Computed values

Q: What does r2SCAN give for indium gallium aluminum nitride (In₂GaAlN₄) (No. 6)?
A: The volume is 13 Å³/atom.

In the lab, unstrained RbI (Fm-3m) shows a volume of 49.21 Å³/atom (diffraction).
Q: What does PBEsol give for CsCl-type rubidium iodide (No. 221) (+2% biaxial strain parallel to (001))?
A: The volume is 43 Å³/atom.